[GGA-PBEsol] intermetallic Ru2FeV [Fm-3m], in the Ru2FeSn lattice: bulk modulus = 147 GPa
[LDA] intermetallic YSn3 [Pm-3m]: lowest zone-centre optic mode frequency (negative when imaginary) = 77.19 1/cm
[PET-OMat-S (machine-learned potential)] intermetallic MnCoNi6 [P4/mmm]: lowest zone-centre optic mode frequency (negative when imaginary) = 152.0 1/cm
[GGA-PBE] intermetallic FeCo7 [Cmm2], +2% strain along the [010] axis, no transverse cell relaxation: average DOS within approximately ±0.2 eV of the Fermi level = 0.918 states/eV per atom, spin polarization near the Fermi level = -67.84 %, largest local spin magnetic moment μ_spin = 2.589 μB, strain energy E_s = 4.884 meV/atom, uniaxial stress σ (positive in tension) = 7.068 GPa
[BLYP] Zn6SSe5 [R3] (remark: doubtful: it includes the strain energy of another functional's geometry): ΔH_f = -0.75 eV atom⁻¹
[r²SCAN] intermetallic Fe3Ga [Pm-3m], in the Fe3Si lattice: average DOS within approximately ±0.2 eV of the Fermi level = 0.327 states/eV per atom, average Fermi velocity = 3.760 10⁵ m/s, spin polarization near the Fermi level = -50.10 %, largest local spin magnetic moment μ_spin = 2.483 μB [experimental value: unstrained Fe3Ga (Fm-3m): ordered moment = 2.18 μB (for Fe, 298 K, site D)]
[r²SCAN] ScAl2N3 [P63mc], +2.25% shear strain between [1-100] and [11-20]: lowest zone-centre optic mode frequency (negative when imaginary) = 72.92 1/cm, orientationally averaged electronic relative permittivity ε_r,∞ = 5.063, static refractive index n(0) averaged over directions = 2.250
[GGA-PBE] Mg2 O6 Si1 Ti1 [R3], (10-10) in-plane biaxial strain of +1.6%, no out-of-plane cell relaxation: directionally averaged hole effective mass (harmonic mean) = 1.661 mₑ, strain energy E_s = 5.558 meV/atom, mean in-plane normal stress in the tension-positive convention = 5.929 GPa
[GGA-PBE] WTe2, sheet: IP = 4.60 eV
[r²SCAN] indium monosulfide [I4/mcm]: average volume per atom = 25.6 Å^3/atom [experimental value: InS (Pnnm): volume = 23.29 Å³/atom (diffraction)]
[MACE-MPA-0 (machine-learned potential)] ordered K0.5Rb0.5Au [Fm-3m], (001)-plane biaxial strain: -2.4%: strain energy E_s = 3.049 meV/atom, mean in-plane normal stress in the tension-positive convention = -0.607 GPa
[LDA] BaPbZr2O6 (barium lead zirconium oxide) [P4/mmm], -4.5% strain along the [110] axis, no transverse cell relaxation: uniaxial stress σ (positive in tension) = -15.28 GPa
[LDA] PtSSe [P1]: average DOS within approximately ±0.4 eV of the Fermi level = 0.208 states/eV per atom
[LDA] CrNbSe4 (chromium niobium selenide), two-dimensional (2D) nanosheet: E_vac − E_F = 5.32 eV
[GGA-PBE] ordered Hf0.5Ti0.5O2 [P-4m2]: ΔH_f = -3.10 eV atom⁻¹ [experimental value: HfTiO4 (orthorhombic alpha-PbO2 type, disordered, Pbcn): formation enthalpy = -2034 kJ/mol (powder, 298 K, oxide-melt solution calorimetry with tabulated oxide enthalpies)]
[GGA-PBEsol] Hf1 S1 Se1 Sn1 Te2, two-dimensional (2D) nanosheet: mean distance to the closest neighbouring atom = 2.684 angstrom, height difference Δz between the highest and lowest atoms = 3.738 angstrom, lattice parameter along the a axis = 7.508 angstrom, b = 13.54 angstrom, mean distance between the tin site and the 6 closest atoms = 2.769 angstrom
[GGA-PBE] Ge1 Mg2 N4 Si1 [Pc], uniaxial strain ∥ [001]: +1.5%: longest Ge bond length in the first coordination shell = 1.884 angstrom, average strain perpendicular to the loading direction = -0.384 %
[r²SCAN] L12 TiPt3 [Pm-3m]: average volume per atom = 15.1 Å^3/atom [experimental value: volume = 14.80 Å³/atom (diffraction)]
[GGA-PBEsol] Hf4WC5 (hafnium tungsten carbide) [R-3m]: average DOS within approximately ±0.2 eV of the Fermi level = 0.201 states/eV per atom
[LDA] NiAs-type molybdenum mononitride [P6_3/mmc] (remark: doubtful: it includes the strain energy of another functional's geometry): ΔH_f = -0.84 eV atom⁻¹ [experimental value: MoN (phase not stated): formation enthalpy = -70 kJ/mol]
[GGA-PBE] intermetallic MnOsPtGa [R3m]: ΔH_f = -0.18 eV atom⁻¹
[GW (G0W0@PBE)] CuPt-ordered GaP0.5As0.5 [R3m], (0001)-plane biaxial strain: +2%: calculated band gap E_g = 1.41 eV [experimental value: unstrained GaP0.5As0.5 (alloy, F-43m): band gap = 2.05 eV]
[B3LYP] Cu2AlGaO4 (copper aluminum gallium oxide) [P-3m1]: calculated minimum direct energy gap = 4.551 eV
[LDA] intermetallic MnFeCo2Ni4 [Pmm2], uniaxial strain ∥ [100]: +2%: magnetic moment per atom = 1.32 μB per atom
[AM05] Cs3BiSbBr9 [P3m1], +3.38% shear strain between [11-20] and [1-100]: directionally averaged hole effective mass (harmonic mean) = 0.995 mₑ
[HSEsol] tetragonal perovskite lead titanium oxide: calculated band gap E_g = 2.83 eV
[r²SCAN] AuInS2 (gold indium sulfide) [P3m1] (remark: doubtful: it includes the strain energy of another functional's geometry): ΔH_f = -0.33 eV atom⁻¹
[LDA] LuNbP2I2 [Pm], +4.5% biaxial strain in the (100) plane, other dimensions held: effective mass of electrons = 1.04 mₑ
[GGA-PBEsol] intermetallic CaAlMn2Bi4 [Pmm2], in the CaMgMn2Bi4 lattice: magnetic moment per atom = 0.00 μB per atom
[r2SCAN+rVV10] intermetallic RuCoNi2 [R3m]: average DOS within approximately ±0.2 eV of the Fermi level = 1.131 states/eV per atom, spin polarization near the Fermi level = -14.85 %, largest local spin magnetic moment μ_spin = 2.039 μB
[PET-OMat-S (machine-learned potential)] Mg1 Se2 Te2 Zn3 [P3m1], (0001)-plane biaxial strain: +0.8%: average volume per atom = 27.9 Å^3/atom
[PBE+D3(BJ)] S2 Se2 Ta1 W1 [P-6m2]: ΔH_f = -0.87 eV atom⁻¹